Simulation summary

[HSE] MoTiSeTe₃, atomically thin sheet (remark: doubtful: this k-mesh is coarse for a metal): E_vac − EF = 5.11 eV
[PET-MAD-S 1.6 (machine-learned potential)] beta-tungsten silicide, -2% biaxial strain in the (11-20) plane: average volume per atom = 12.9 Å³/atom; vs measured: unstrained WSi2 (I4/mmm): volume = 13.48 Å³/atom (diffraction)